Simulation summary

| compound | space group | case | functional | remark | result | measured |
|---|---|---|---|---|---|---|
| AlMgCa | P-62m, hexagonal | - | DFT (r2SCAN) | - | lattice constant a 7.872 Å; lattice constant c 4.317 Å; density 1.964 g/cm³; mean distance to the nearest neighbour 3.030 Å; shortest distance between two atoms 2.897 Å | - |
| Sn3Fe4Ge | P4/mmm, tetragonal | - | DFT (PBEsol) | - | lattice constant a 3.012 Å; lattice constant c 12.28 Å; density 9.719 g/cm³; mean distance to the nearest neighbour 2.601 Å; mean distance from Sn to its 8 nearest neighbours 2.663 Å | - |
| Nb2Zr3CN4 | Cm, monoclinic | Hf incorporated on the Nb sublattice (Hf(Nb)) (next to 3 C and 3 N), on 1 of 6 sublattice sites | DFT (r2SCAN) | - | lattice constant a 5.572 Å; lattice constant b 3.218 Å; lattice constant c 13.21 Å; mean distance from the doped site to its 6 nearest neighbours 2.257 Å; change in volume per atom 0.641 % | - |
| ZnSc4S2 | P2_1/m, monoclinic | Cl incorporated on the S sublattice (Cl(S)), on 1 of 8 sublattice sites | DFT (r2SCAN) | - | lattice constant a 3.655 Å; lattice constant b 12.54 Å; lattice constant c 6.254 Å; mean distance from the doped site to its 6 nearest neighbours 2.614 Å; change in volume per atom 0.019 % | - |
| Bi2O2Te | I4/mmm, tetragonal | In incorporated on the Bi sublattice (In(Bi)), 25% In substitution | DFT (r2SCAN) | - | lattice constant a 3.926 Å; lattice constant c 12.84 Å; mean distance from the doped site to its 4 nearest neighbours 2.272 Å; change in volume per atom -2.762 % | - |
| ZrNH | F-43m, cubic | - | hybrid DFT (HSE06) | - | lattice constant a 4.986 Å; density 5.691 g/cm³; mean distance to the nearest neighbour 2.159 Å; shortest distance between two atoms 2.159 Å | - |
| TlBa2PCl2 | P-6m2, hexagonal | - | DFT (r2SCAN) | - | lattice constant a 4.498 Å; lattice constant c 11.93 Å; density 4.613 g/cm³; mean distance to the nearest neighbour 3.214 Å; shortest distance between two atoms 3.161 Å | - |
| Co2B2O5 | P-1, triclinic | - | hybrid DFT (HSE06) | - | lattice constant a 3.185 Å; lattice constant b 6.163 Å; lattice constant c 9.251 Å | - |
| rock-salt PuSb | - | - | DFT (PBEsol) | - | lattice constant a 6.135 Å; density 10.53 g/cm³; mean distance to the nearest neighbour 3.067 Å; shortest distance between two atoms 3.067 Å | a = 6.241 Å (diffraction), density = 9.86 g/cm³ (fcc) |
| Zn3CdTe4 | R3m, rhombohedral | Al incorporated on the Cd sublattice (Al(Cd)), on 1 of 4 sublattice sites | DFT (r2SCAN) | - | lattice constant a 4.398 Å; lattice constant c 43.20 Å; mean distance from the doped site to its 4 nearest neighbours 2.668 Å; change in volume per atom -0.055 % | - |
| MoP2 | Cmc2_1, orthorhombic | Br incorporated on the P sublattice (Br(P)) (4-fold site), on 1 of 24 sublattice sites | DFT (r2SCAN) | - | lattice constant a 3.184 Å; lattice constant b 11.23 Å; lattice constant c 5.019 Å; mean distance from the doped site to its nearest neighbour 2.434 Å; change in volume per atom 1.379 % | - |
| HfLa2CaO6 | P2_1/c, monoclinic | - | DFT (r2SCAN) | - | lattice constant a 5.785 Å; lattice constant b 6.002 Å; lattice constant c 10.13 Å | - |
| GaCu3Y2Ge4 | C222, orthorhombic | Li incorporated on the Cu sublattice (Li(Cu)) (4-fold site), on 1 of 9 sublattice sites | DFT (r2SCAN) | - | lattice constant a 5.780 Å; lattice constant b 5.801 Å; lattice constant c 10.39 Å; mean distance from the doped site to its 4 nearest neighbours 2.553 Å; change in volume per atom 0.641 % | - |
| Ni4ZrP2 | P4_2/mnm, tetragonal | - | DFT (r2SCAN) | - | lattice constant a 6.894 Å; lattice constant c 3.546 Å | - |
| Al3Ir | P6_3/mmc, hexagonal | Hg incorporated on the Al sublattice (Hg(Al)) (3-fold site), 16.7% Hg substitution | DFT (r2SCAN) | - | lattice constant a 4.425 Å; lattice constant c 7.725 Å; mean distance from the doped site to its 3 nearest neighbours 2.554 Å; change in volume per atom 7.075 % | - |
| Sc8P3Te3S | R-3m, rhombohedral | - | DFT (r2SCAN) | - | lattice constant a 7.683 Å; lattice constant c 19.74 Å | - |
| InAg2Au | I-4m2, tetragonal | Hg incorporated on the In sublattice (Hg(In)), on 1 of 8 sublattice sites | DFT (r2SCAN) | doubtful: the k-mesh, or the interpolation on it, may be too coarse | lattice constant a 4.196 Å; lattice constant c 8.333 Å | - |
| Cd5HgTe6 | P1 | Bi substituting for Te (site 3 of 3), 1 in 18 | DFT (r2SCAN) | - | lattice constant a 6.554 Å; lattice constant b 8.027 Å; lattice constant c 9.291 Å; mean distance from the doped site to its 4 nearest neighbours 2.830 Å; change in volume per atom 0.227 % | - |
| L12 FeNi3 | - | Zr incorporated on the Fe sublattice (Zr(Fe)), on 1 of 8 sublattice sites | DFT (r2SCAN) | - | lattice constant a 3.543 Å; mean distance from the doped site to its 12 nearest neighbours 2.584 Å; change in volume per atom 2.576 % | - |
| YPb2SbO6 | C2/m | - | DFT (r2SCAN) | - | lattice constant a 10.04 Å; lattice constant b 5.854 Å; lattice constant c 5.953 Å | - |
| Th3N4 | R-3m, rhombohedral | P incorporated on the N sublattice (P(N)) (3-fold site), 3.57% P substitution | hybrid DFT (HSE06) | - | lattice constant a 3.876 Å; lattice constant c 27.69 Å; mean distance from the doped site to its 3 nearest neighbours 2.828 Å; change in volume per atom 2.164 % | - |
| Ta5Te2 | - | atomically thin sheet | DFT (r2SCAN) | - | lattice constant a 3.458 Å; height between the outermost atoms 9.203 Å | - |
| C15 Co2Ta | Fd-3m, cubic | W incorporated on the Co sublattice (W(Co)), on 1 of 16 sublattice sites | DFT (r2SCAN) | - | lattice constant a 6.807 Å; mean distance from the doped site to its 6 nearest neighbours 2.459 Å; change in volume per atom 2.318 % | - |
| CrMoBa2O6 | Fm-3m, cubic | - | DFT (r2SCAN) | doubtful | lattice constant a 7.991 Å | - |
| LaEuI4 | C2/c, monoclinic | Ti incorporated on the Eu sublattice (Ti(Eu)), on 1 of 4 sublattice sites | DFT (PBEsol) | - | lattice constant a 10.01 Å; lattice constant b 14.56 Å; lattice constant c 7.363 Å; mean distance from the doped site to its 8 nearest neighbours 3.320 Å; change in volume per atom -1.857 % | - |
| InZr4Te8 | R-3m, rhombohedral | - | DFT (r2SCAN) | - | lattice constant a 8.052 Å; lattice constant c 23.87 Å | - |
| Pt2SSe3 | - | atomically thin sheet | hybrid DFT (HSE06) | - | lattice constant a 6.318 Å; lattice constant b 7.291 Å; height between the outermost atoms 2.679 Å | - |
| CuZr4P | P4/mcc, tetragonal | - | DFT (r2SCAN) | - | lattice constant a 6.499 Å; lattice constant c 5.355 Å | - |
| Pt3IrCa2Si4 | C222, orthorhombic | - | DFT (r2SCAN) | - | lattice constant a 5.786 Å; lattice constant b 5.790 Å; lattice constant c 10.17 Å | - |
| Al3GaSc2N6 | P4mm, tetragonal | In incorporated on the Al sublattice (In(Al)) (site 3 of 3), on 1 of 12 sublattice sites | DFT (r2SCAN) | - | lattice constant a 3.038 Å; lattice constant c 12.74 Å; mean distance from the doped site to its 6 nearest neighbours 2.245 Å; change in volume per atom 1.824 % | - |
| BiZr | P2_13, cubic | - | DFT (r2SCAN) | - | lattice constant a 5.812 Å; density 10.16 g/cm³; mean distance to the nearest neighbour 3.015 Å; shortest distance between two atoms 3.015 Å | - |
| GeSi4 | I-4m2 | As substituting for Si (site 4 of 5), 12.5% As | DFT (r2SCAN) | - | lattice constant a 3.910 Å; lattice constant c 27.35 Å; mean distance from the doped site to its 4 nearest neighbours 2.439 Å; change in volume per atom 1.443 % | - |